First-principles data

| crystal | space group | observed | method | remark | result |
|---|---|---|---|---|---|
| niobium fluoride (NbF$_{5}$) | C2/m | a = 9.627, b = 14.456, c = 5.128 Å (293 K, powder XRD, on the paper's own axes) | PBE0 | it relaxed far from the starting structure | cell length a 10.426 Å; b lattice parameter 15.124 Å; unit cell dimension c 5.852 Å; lattice angle β 91.90 ° |
| α-SrTa$_{2}$O$_{6}$ | - | a = 11.013, b = 7.632, c = 5.621 Å (diffraction, on the paper's own axes) | B3LYP | - | cell length a 11.173 Å; b lattice parameter 7.687 Å; unit cell dimension c 5.676 Å |
| NaCeP$_{2}$Se$_{6}$ | P2$_{1}$/c | - | vdW-DF-cx | - | cell length a 12.029 Å; b lattice parameter 7.655 Å; unit cell dimension c 11.602 Å; lattice angle β 111.57 ° |
| LiOH | P4/nmm | a = 3.553, c = 4.348 Å (298 K, X-ray powder diffraction) | LDA | - | cell length a 3.422 Å; unit cell dimension c 4.067 Å |
| indium iodide (InI) | Cmcm | a = 4.75, b = 12.76, c = 4.91 Å (diffraction, on the paper's own axes) | r2SCAN0 | - | cell length a 4.876 Å; b lattice parameter 12.917 Å; unit cell dimension c 4.850 Å |
| B1 LaS | - | a = 5.788 Å (diffraction) | r2SCANh | - | cell length a 5.881 Å |
| klockmannite CuSe | - | a = 3.976, c = 17.243 Å (B18) | vdW-DF-cx | - | cell length a 3.985 Å; unit cell dimension c 17.244 Å |
| wurtzite InN | - | a = 3.545, c = 5.703 Å (wurtzite, 298 K) | RPBE | - | cell length a 3.611 Å; unit cell dimension c 5.836 Å |
| molybdenum antimonide (Mo$_{3}$Sb$_{7}$) | Im$\bar{3}$m | a = 9.591 Å (Ir3Ge7 type) | r2SCAN+D3 | - | cell length a 9.563 Å |
| strontium copper oxide (SrCu$_{2}$O$_{2}$) | I4$_{1}$/amd | a = 5.48 Å (single crystal, X-ray diffraction) | HSEsol | - | cell length a 5.407 Å; unit cell dimension c 9.728 Å |
| alpha-BaZn2As2 | Pnma | a = 10.01, b = 4.246, c = 10.91 Å (diffraction, on the paper's own axes) | SCAN | - | cell length a 10.000 Å; b lattice parameter 4.235 Å; unit cell dimension c 10.836 Å |
| CaFe$_{4}$Sb$_{12}$ skutterudite | - | a = 9.159 Å (polycrystal, powder X-ray diffraction) | HSE06 | - | cell length a 9.270 Å |
| trigonal Te | - | a = 4.457, c = 5.927 Å (hexagonal) | PBE | - | cell length a 4.510 Å; unit cell dimension c 5.958 Å |
| hafnium germanide (Hf$_{3}$Ge$_{2}$) | P4/mbm | a = 7.06, c = 3.72 Å (U3Si2 type) | PBE0 | - | cell length a 7.119 Å; unit cell dimension c 3.715 Å |
| half-Heusler MnPtSn | F$\bar{4}$3m | a = 6.263 Å (diffraction) | r2SCAN | - | cell length a 6.212 Å |
| pseudo-hollandite TlCr$_{5}$Se$_{8}$ | - | a = 18.699, b = 3.594, c = 8.942 Å (diffraction, on the paper's own axes) | revPBE+D3 | D3 may have made this false | cell length a 18.302 Å; b lattice parameter 3.652 Å; unit cell dimension c 9.044 Å; lattice angle β 103.92 ° |
| β-BeI$_{2}$ | - | a = 12.19, c = 21.325 Å (diffraction) | LAK | - | cell length a 12.536 Å; unit cell dimension c 21.485 Å |
| PdSn2 | I41/acd | a = 6.491, c = 24.353 Å (diffraction) | HSE06 | - | cell length a 6.550 Å; unit cell dimension c 24.258 Å |
| UB4 | P4/mbm | a = 7.075, c = 3.979 Å (UB4 type, X-ray diffraction) | PBEsol | - | cell length a 6.974 Å; unit cell dimension c 3.913 Å |
| Mo-Pt compound MoPt | Pmma | a = 4.475, b = 2.729, c = 4.914 Å (on the paper's own axes) | B3LYP | - | cell length a 4.509 Å; b lattice parameter 2.754 Å; unit cell dimension c 5.018 Å |
| cotunnite-type CaH$_{2}$ | - | a = 5.995, b = 3.598, c = 6.806 Å (293 K, diffraction, on the paper's own axes) | PBE | - | cell length a 5.894 Å; b lattice parameter 3.568 Å; unit cell dimension c 6.760 Å |
| cubic Sc$_{2}$O$_{3}$ | Ia$\bar{3}$ | a = 9.845 Å (cubic) | r2SCANh | - | cell length a 9.819 Å |
| hcp Lu | - | a = 3.5, c = 5.56 Å (hcp, 298 K) | optB88-vdW | - | cell length a 3.473 Å; unit cell dimension c 5.389 Å |
| C14 YOs2 | P63/mmc | a = 5.303, c = 8.786 Å (MgZn2 type) | r2SCAN | - | cell length a 5.273 Å; unit cell dimension c 8.906 Å |
| Be2SiO4 | R-3 | a = 12.45, c = 8.23 Å (phenakite) | PBE0 | - | cell length a 12.456 Å; unit cell dimension c 8.234 Å |
| CaZnOS | P6$_{3}$mc | a = 3.757, c = 11.404 Å | vdW-DF-cx | - | cell length a 3.737 Å; unit cell dimension c 11.277 Å |
| CsCl-type TlBr | Pm-3m | a = 3.97 Å (cubic) | MS2 | - | cell length a 3.962 Å |
| gold chloride (AuCl$_{3}$) | P2$_{1}$/c | a = 6.57, b = 11.04, c = 6.44 Å (X-ray cell quoted from Acta Cryst. 11, on the paper's own axes) | PBE+D3 | - | cell length a 6.481 Å; b lattice parameter 11.033 Å; unit cell dimension c 6.551 Å; lattice angle β 114.36 ° |
| Cr$_{2}$(SO$_{4}$)$_{3}$ | R$\bar{3}$ | a = 8.124, c = 21.944 Å (diffraction) | PBEsol | - | cell length a 8.131 Å; unit cell dimension c 22.041 Å |
| ScAlO$_{3}$ perovskite | - | a = 5.231, b = 7.2, c = 4.936 Å (293 K, diffraction, on the paper's own axes) | r2SCAN+D3 | - | cell length a 5.211 Å; b lattice parameter 7.180 Å; unit cell dimension c 4.913 Å |
| rhombohedral LiNO3 | R-3c, #167 | a = 4.692, c = 15.22 Å | PBEsol | - | cell length a 4.691 Å; unit cell dimension c 14.954 Å |
| CsCl-type RuAl | - | a = 2.992 Å (quoted from Fleischer et al.) | revTPSS | - | cell length a 2.979 Å |